Compound; Symmetry; System; Theory; Result; observed
Ca2Cl2S; P-3m1; -; r2SCAN+D3(BJ); computed minimum vertical band gap 4.621 eV; -
AlGaInSb3; Imm2; -; DFT-LDA; computed minimum vertical band gap 0.289 eV; -
Ge7S2SeTe4; R3m; -; r2SCANh; computed minimum vertical band gap 1.067 eV; -
AgHI2; I4/mcm; same cell size and shape as KHI2; DD-r2SCANH; computed minimum vertical band gap 2.643 eV; -
Al7P5Sb2; R3m; -; DFT-LDA; computed minimum vertical band gap 0.604 eV; -
BiAlO3; R-3c; -; r²SCAN; computed minimum vertical band gap 3.136 eV; -
Pb3S2Se4Sn3; P-3m1; -; SOGGA11-X; computed minimum vertical band gap 1.458 eV; -
CdHgMgSe3; Cm; -; HSE; computed minimum vertical band gap 1.538 eV; -
scandium tantalate (ScTaO4); C2/m; -; HSE; "computed minimum vertical band gap 5.875 eV; hole conductivity effective mass (directional harmonic mean) 6.551 mₑ; G_VRH 59.89 GPa; Young's modulus (Voigt–Reuss–Hill average) 161.7 GPa; polycrystalline Poisson's ratio ν (Hill average) 0.350; isotropic aggregate VP 6.632 km/s"; -
Ba4Ge3O10; I4/mmm; uniaxial strain ε = -0.75% along [110]; HSE; "computed minimum vertical band gap 2.308 eV; elastic strain energy 0.606 meV/atom; uniaxial tensile stress (negative in compression) -2.002 GPa"; -
BaO3Pd; P6322; same cell size and shape as CaPdO3; B3PW91; computed minimum vertical band gap 3.887 eV; -
As4BeCdGe2; I-4; -; HSE; computed minimum vertical band gap 1.106 eV; -
C2N2S2Zn; C2/m; -; HSE; "computed minimum vertical band gap 4.648 eV; hole conductivity effective mass (directional harmonic mean) 0.927 mₑ"; -
wurtzite ZnS; P63mc; -1.6% uniaxial strain along [11-20]; HSE; computed minimum vertical band gap 3.259 eV; unstrained ZnS (2H, P63mc): band gap = 3.89 eV
polar orthorhombic hafnium oxide; Pca21; -; DSH; computed minimum vertical band gap 7.178 eV; HfO2 (monoclinic, P21/c): smallest direct gap = 5.61 eV (powder, 300 K, diffuse reflectance)
hexagonal tungsten disilicide; P6222; -; HSE; computed minimum vertical band gap 1.156 eV; -